Simulation summary

Au₂PdIn in P4/mmm was studied in DFT (PBEsol), where its volume per atom equals 17.0 Å³/atom.
Within SevenNet-0 (machine-learned potential), Hf₄TiCN₄ in R3m is found to have a volume per atom of 11.4 Å³/atom.
Within PET-MAD-S 1.6 (machine-learned potential), TaVS₅ in Pm (at 6 GPa) (remark: doubtful: it relaxed to a cell whose proportions differ from the given one's by over 8%) is found to have a volume per atom of 19.1 Å³/atom.
Within PET-OMAD-S (machine-learned potential), Co₃NiSi₈ in Pm-3m (-1.5% biaxial strain in the (110) plane) is found to have a volume per atom of 12.3 Å³/atom.
Mg₃SeTe₂ in P3m1 (+1% biaxial strain in the (0001) plane) was studied in DFT-LDA, where its volume per atom equals 31.0 Å³/atom.
InAl₃AsSb₃ in Cm was studied in r2SCAN meta-GGA, where its volume per atom equals 29.0 Å³/atom.
ScRuGe in P-62m (-1.2% biaxial strain in the (0001) plane) was studied in r2SCAN meta-GGA, where its volume per atom equals 16.0 Å³/atom.
Within PBE+D3, Al₄Se₃S in P3m1 is found to have a volume per atom of 24.6 Å³/atom.
Within DFT-LDA, Cd₄SSeTe₂ in Pm (at 2 GPa) is found to have a volume per atom of 28.6 Å³/atom.
Within r2SCAN meta-GGA, GeSi₃O₈ in Fmm2 (at 3 GPa) is found to have a volume per atom of 17.9 Å³/atom.
La₂TiCoO₆ in Fm-3m (at 8 GPa) was studied in r2SCAN meta-GGA (remark: doubtful: the run may have ended in a false, metastable or unconverged electronic or spin state), where its volume per atom equals 11.5 Å³/atom.
Within PET-OMat-S (machine-learned potential), Ni₂GeSi in Pmc2₁ (-2.4% uniaxial strain along [100]) is found to have a volume per atom of 12.9 Å³/atom.
Within r2SCAN meta-GGA, CSi₅ in P3m1 is found to have a volume per atom of 16.7 Å³/atom.
Within PET-OMAD-S (machine-learned potential), B₁₃C₂ in R-3m is found to have a volume per atom of 7.4 Å³/atom.
Within GFN1-xTB (tight binding), RuO₂ in P4₂/mnm (-2.4% biaxial strain in the (001) plane) is found to have a volume per atom of 10.2 Å³/atom. When unstrained RuO2 (P42/mnm) is measured, the volume is 10.46 Å³/atom (diffraction).
Within DFT (PBEsol), Ba₃ZrSn₂O₉ in P-3m1 is found to have a volume per atom of 14.2 Å³/atom.
MoFeP in Pnma (+1.5% uniaxial strain along [001]) was studied in PET-OMAD-S (machine-learned potential), where its volume per atom equals 11.9 Å³/atom.
Within DFT (PBE), GaAlS₃ in C2/m is found to have a volume per atom of 19.4 Å³/atom.
Within WC, monoclinic Cu₂SnS₃ (+1.2% biaxial strain in the (001) plane) is found to have a volume per atom of 20.1 Å³/atom. When unstrained Cu2SnS3 (Cc) is measured, the volume is 20.06 Å³/atom (293 K, diffraction).
GeSbSe in Pnna (+0.75% biaxial strain in the (001) plane) was studied in PBE+D3(BJ), where its volume per atom equals 28.9 Å³/atom.
Within DFT (PBEsol), Sr₂RuNbO₆ in P4/mmm (at 4.5 GPa) is found to have a volume per atom of 12.1 Å³/atom.
Within DFT-LDA, TlGaSeTe in P-3m1 is found to have a volume per atom of 29.3 Å³/atom.
Ca₂WTeO₈ in I-4 (-2% biaxial strain in the (100) plane) was studied in r2SCAN meta-GGA, where its volume per atom equals 12.8 Å³/atom.
Pt₄GeSi₃ in Pm (-0.5% biaxial strain in the (010) plane) was studied in DFT (PBEsol), where its volume per atom equals 15.2 Å³/atom.
Within CHGNet 0.3.0 (machine-learned potential), BaZnO₂ in P3₁21 is found to have a volume per atom of 17.6 Å³/atom. Experimentally, BaZnO2 (P3121) has a volume of 16.84 Å³/atom (diffraction).
Within r2SCAN meta-GGA, YScAlN₃ in P3m1 is found to have a volume per atom of 11.4 Å³/atom.
Within DFT (PBE), HgCd3S2Se2 in P3m1 (+1% biaxial strain in the (0001) plane) is found to have a volume per atom of 28.5 Å³/atom.
Within DFT (PBE), NaLi₃C₂O₆ in C2/m is found to have a volume per atom of 11.5 Å³/atom.
Within MACE-MPA-0 (machine-learned potential), Pb₂BiAsO₆ in P4/mmm is found to have a volume per atom of 15.1 Å³/atom.
Within PET-MAD-S 1.6 (machine-learned potential), Cd₃Zn₃S₅Se in Pmm2 (at 4 GPa) is found to have a volume per atom of 17.9 Å³/atom.
RuCoNiSi6 in P3m1 was studied in DFT (PBEsol), where its volume per atom equals 13.4 Å³/atom.
GaAlNAs in Pmc2₁ was studied in DFT (PBE), where its volume per atom equals 16.4 Å³/atom.